## MoVS3Te (P3m1, No. 156), neutral Te on the S site (site 3 of 3), 24-atom cell
revTPSS results
density of states N(E) averaged over approximately EF ± 0.4 eV: 0.355 states/eV per atom
electron spin polarization in an energy window around EF: -25.57 %
total magnetic moment per cell: 2.776 Bohr magnetons
largest atomic spin magnetic moment: 0.826 Bohr magnetons

## B2NP (Cm, No. 8), neutral N interstitial, 36-atom cell, from the pure elements
PET-OMat-S (machine-learned potential) results
defect formation energy: 1.86 eV

## cubic BaZrO3 (Pm-3m, No. 221)
DFT (PBEsol) results
volume per atom: 14.6 Å3/atom
measured: volume = 14.73 Å³/atom (diffraction)

## TiMoP2 (Imm2), (010) surface, 5.0 Å film
DFT (PBE) results
average distance from each atom to its closest neighbor: 2.398 angstrom
height difference between the highest and lowest nuclei in the film: 3.333 angstrom
shortest interatomic distance: 2.331 angstrom

## Sc4In3AlN8 (Cm, No. 8)
DFT (PBEsol) results
harmonic mean of the directional hole effective masses: 0.492 m0

## Ba4ZrTiSn2O12 (I4/mmm)
SevenNet-l3i5 (machine-learned potential) results
GH: 91.62 GPa
Hill-averaged Young's modulus: 227.7 GPa
frequency of the highest optical mode at Γ in the computed cell: 730.6 cm⁻¹
ΔH_mix relative to Ba2TiSnO6 (P4/mmm) and Ba2ZrSnO6 (P4/mmm): -2.682 meV per atom
ν_VRH: 0.243
aggregate compressional wave velocity VP: 6.475 km/s

## α-Si3N4, neutral vacant N site (site 2 of 4), 28-atom cell
PBE+D3(BJ) results
total magnetic moment per cell: 0.999 Bohr magnetons
largest atomic spin magnetic moment: 0.104 Bohr magnetons

## (100)-oriented SrAg2As2 surface (P4/nmm, No. 129), 11.0 Å film
DFT-LDA results
work function φ: 4.35 eV

## TaNbN (P3m1)
r2SCAN+SOC results
density of states N(E) averaged over approximately EF ± 0.2 eV: 0.373 states/eV per atom
Fermi velocity averaged over the Fermi surface: 6.431 10⁵ m/s

## (11-20)-oriented GaAl3P3As surface (R3m, No. 160), 9.7 Å film
r2SCAN+rVV10 results
CBM depth below vacuum: 4.61 eV

## InAs, (110)-oriented film, about 9 Å thick, with Sb for the outermost As
DFT (PBE) results
CBM depth below vacuum: 3.79 eV

## (11-20)-oriented ordered Ga0.4Al0.6As surface (R3m, No. 160), 8.1 Å film
PET-MAD-S 1.6 (machine-learned potential) results
surface energy σ: 0.78 J/m2

## (11-20)-oriented MoSiC2 surface (P3m1, No. 156), 9.3 Å film
DFT-LDA results
work function φ: 4.83 eV

## (110)-oriented TiTaNbC3 surface (I4mm, No. 107), 6.7 Å film
DFT (PBE) results
average distance from each atom to its closest neighbor: 2.138 angstrom
height difference between the highest and lowest nuclei in the film: 4.582 angstrom
shortest interatomic distance: 2.081 angstrom

## HfZrGe2O8 (I-4), Nb substituting for Ge (site 1 of 2), 1 in 4
DFT (PBE) results
substitutional energy: -2.02 eV

## PtNi2 (I4/mmm), (100) surface, 5.3 Å film
DFT-LDA results
density of states N(E) averaged over approximately EF ± 0.2 eV: 2.034 states/eV per atom
electron spin polarization in an energy window around EF: -66.30 %
largest atomic spin magnetic moment: 0.751 Bohr magnetons

## Cu2InScO4 (P-3m1)
DFT (PBEsol) results
volume per atom: 13.1 Å3/atom

## Ge2SSe (Pmn21), As substituting for S, 25% As
r2SCAN meta-GGA results
calculated width of the largest electronic gap close to EF: 0.928 eV
calculated E_LUMO − E_HOMO: 0.000 eV
measured: undoped Ge2SSe (alloy, Pnma): band gap = 1.38 eV (polarised absorption and photoreflectance)

## HfSnS2Se2 (Pm), sheet, 2 layers
RPBE results
calculated bandgap energy: 0.00 eV

## thortveitite-type In2Ge2O7 (C2/m), (110) surface, 5.2 Å film
MACE-MPA-0 (machine-learned potential) results
surface energy σ: 0.79 J/m2

## ordered Hf0.75Zr0.25O2 (I-42m, No. 121), Si substitutional on Hf (site 2 of 2), 16.7% Si
MS2 results
calculated width of the largest electronic gap close to EF: 4.413 eV
calculated E_LUMO − E_HOMO: 4.413 eV

## ordered W0.5Mo0.5Te2 (P-6m2, No. 187), Sb substitutional on W, 1 in 4
DFT (PBEsol) results
calculated E_LUMO − E_HOMO: 0.000 eV

## HfSSe (P3m1, No. 156)
DFT-LDA results
E_f: -1.52 eV atom⁻¹

## BiSb (R3m), neutral Sb-on-Bi antisite, 32-atom cell, Bi-rich
DFT (PBEsol) results
defect formation energy: 0.03 eV

## NaScSi2O6 pyroxene
DFT (PBEsol) results
calculated bandgap energy: 5.12 eV

## (0001)-oriented ilmenite-type LiTaO3 surface, 4.8 Å film
DFT (PBEsol) results
CBM depth below vacuum: 2.24 eV

## Hf2SnGeO8 (Pm)
DFT-LDA results
effective mass of electrons: 0.47 m0

## (110)-oriented rocksalt ZnO surface, 13.8 Å film
MACE-MPA-0 (machine-learned potential) results
surface energy σ: 1.38 J/m2

## (100)-oriented tetragonal Pt2Si surface, 5.9 Å film
DFT (PBEsol) results
work function φ: 5.12 eV
measured: Pt2Si (I4/mmm): work function = 5.6 eV

## GeBi2Sb2Te7 (P3m1, No. 156), neutral Te on the Bi site (site 2 of 2), 36-atom cell, from the pure elements
optB86b-vdW results
remark: doubtful: it includes the strain energy of another functional's geometry
defect formation energy: 1.29 eV

## 4H-SnS2 (P6_3mc, No. 186), two-dimensional structure, 3 layers
MACE-MPA-0+D3(BJ) (machine-learned potential) results
cleavage energy Ecl: 0.38 J/m2

## ordered PtGe0.5Si0.5 (Pmma, No. 51)
DFT (PBEsol) results
volume per atom: 15.1 Å3/atom